First-principles data

In experiments on GaN (P63mc), the volume is 11.52 Å³/atom (diffraction). Within WC, zinc-blende gallium mononitride (F-43m) is found to have a volume of 11.5 Å^3/atom. Within DFT (PBEsol), the (110) surface of FeCoPd (I4mm) (3.9 Å film) is found to have a net magnetization of 1.79 μ_B/atom.